Calculated properties

According to PBEsol, InAlSe3 (space group Cc) has an atomic volume of 26.7 Å3/atom.
Measurements on LiGe2N3 (Cmc21) find a band gap of 3.9 eV (powder, diffuse reflectance). At the HSE06+D3(BJ) level, LiGe2N3 (space group Cmc21) shows a theoretical largest energy gap near the Fermi level of 4.418 eV and a theoretical gap between the highest occupied and lowest unoccupied levels of 4.418 eV.
At the PBEsol level, a bismuth atom occupying a tungsten lattice site in ordered W0.5Mo0.5N (space group Pmm2, #25) (sublattice concentration 1/8) shows an energy of substitution of 3.97 eV.
At the PET-MAD-S 1.6+D3(BJ) (machine-learned potential) level, a neutral arsenic-on-indium antisite defect (next to 2 As and 2 P) in ordered InP0.25As0.75 (space group Amm2, #38) (supercell size: 32 atoms, reference: pure elements) shows a ΔE_f of 2.00 eV.
According to PBEsol, ordered Al0.5Ga0.5P (space group P4/mmm, #123) has a density of states N(E) averaged over approximately E_F ± 0.4 eV of 0.412 states/eV per atom.
According to HSE06, Zn3GeO4 (space group R3m) has a theoretical band-gap energy of 1.26 eV.
At the rev-vdW-DF2 level, the (11-20) surface of Nb2MoCN2 (space group P-6m2) (4.4 Å film) shows a work function Φ of 4.19 eV.
According to PW91, the zinc disulfide (001) surface (space group Pa-3, #205) (d_slab = 6.0 Å) has an electron affinity of 3.72 eV.
According to HSE06@PBE, a sheet of WMoO6 (space group Pmn21) (2 layers) has a theoretical band-gap energy of 2.81 eV.
According to PBEsol, Al4PN3 (space group P-43m, #215) has a longitudinal acoustic velocity (polycrystalline average) of 9.430 km s⁻¹, a polycrystalline shear wave velocity of 5.245 km s⁻¹ and a θ_D from the mean sound velocity of 747.0 K.
At the HSE06 level, the AlBAs2 (11-20) surface (space group R3m, #160) (d_slab = 5.5 Å) shows an electron affinity of 3.63 eV.
According to vdW-DF-cx, a film, in (11-20) orientation, of aluminum nitride (≈8-Å-thick layer) has a theoretical band-gap energy of 2.73 eV.